CHGNet 0.3.0 (machine-learned potential) run on ordered Sn0.25Si0.75 (R-3m), under biaxial strain of +3% in the (0001) plane finished: mean atomic volume = 25 Å³ per atom
SCAN run on MgLa2SnO6 (R-3) finished: calculated smallest direct gap = 5.095 eV
DFT-HSE06 run on Zr2MoC2N (P-3m1) finished: calculated energy band gap = 0.0 eV
PET-OMAD-S (machine-learned potential) run on CsZn4BiAs2 (P4/mmm), under 0.5 GPa finished: mean atomic volume = 24 Å³ per atom
DFT-PBEsol run on NaGaSnS4 (I-4) finished: E_form = -0.7 eV per atom
MACE-MPA-0 (machine-learned potential) run on ScHf2NbO8 (I-4) finished: min. optical phonon freq. at Γ (imag. as negative) = 85.15 cm^-1
mTASK run on YInSSe (R3m) finished: electron effective mass = 0.60 m0
optB88-vdW run on TiAu4 (I4/m) (remark: doubtful: it includes the strain energy of another functional's geometry) finished: E_form = -0.3 eV per atom
DFT-r2SCAN run on Ta2NbB4 (Immm) finished: D(E) averaged from about 0.2 eV below to about 0.2 eV above EF = 0.262 states/eV per atom
DFT-r2SCAN run on LiHfPtTl (F-43m) finished: electron effective mass = 1.17 m0
WC run on SrPtAs (Fdd2) finished: D(E) averaged from about 0.4 eV below to about 0.4 eV above EF = 0.418 states/eV per atom
PET-OMAD-S (machine-learned potential) run on ordered MgS0.5Te0.5 (P3m1), under 2 GPa finished: mean atomic volume = 26 Å³ per atom
DFT-r2SCAN run on ZrNb2Mo3 (P4/mmm), lattice parameters set to TiNb2Mo3 values finished: room-temperature resistivity = 9 μΩ-cm
r²SCAN+D3(BJ) run on 6H-SiC (P63mc) finished: low-frequency dielectric constant = 10 [lab value: static permittivity = 9.6 (6H, 298 K)]
revPBE0 run on Cs2Ga2As2O (C2/m) finished: mean atomic volume = 28 Å³ per atom
HSE03 run on L21 NbCo2Al finished: D(E) averaged from about 0.2 eV below to about 0.2 eV above EF = 0.277 states/eV per atom, spin polarisation of the electronic states near the Fermi level = -2.15 %, maximum site-projected spin moment = 1.445 μ_B [lab value: ordered moment = 0.67 μB (for Co)]
BLYP run on Cr2SiMoC4 (P3m1), lattice parameters set to Ti2SiMoC4 values finished: D(E) averaged from about 0.2 eV below to about 0.2 eV above EF = 0.517 states/eV per atom, spin polarisation of the electronic states near the Fermi level = 57.18 %, maximum site-projected spin moment = 2.112 μ_B
PET-OMat-S (machine-learned potential) run on MnSi2 (manganese disilicide) (P6_422) finished: shear modulus (VRH average) = 33.56 GPa, Young's modulus E in the Hill approximation = 95.10 GPa, elastic modulus C11 = 318.5 GPa, elastic modulus C12 = 125.9 GPa, elastic modulus C13 = 129.8 GPa, elastic modulus C33 = 309.4 GPa
GFN1-xTB (tight binding) run on Ti (titanium) (P6/mmm) finished: mean atomic volume = 18 Å³ per atom [lab value: Ti (P63/mmc): volume = 17.66 Å³/atom (diffraction)]
DFT-r2SCAN run on In4As3P (Cm) finished: average distance from As to its 4 nearest neighbors = 2.636 angstrom
GW (G₀W₀@r²SCAN) run on ordered Al2Se1.5S1.5 (Cm), under uniaxial strain of +1% in the [001] direction finished: calculated energy band gap = 2.6 eV
DFT (LDA) run on PbP2Te4 (R-3m) finished: elastic modulus C33 = 72.21 GPa, elastic modulus C44 = 53.85 GPa, Poisson's ratio (Hill) = 0.234, hole conductivity effective mass (directional harmonic mean) = 0.205 m0
rVV10 run on Sc4C2SSe (P-6m2) finished: mean atomic volume = 16 Å³ per atom
DFT-r2SCAN run on Mg2Cd2Hg2Te5S (C2) finished: E_form = -0.7 eV per atom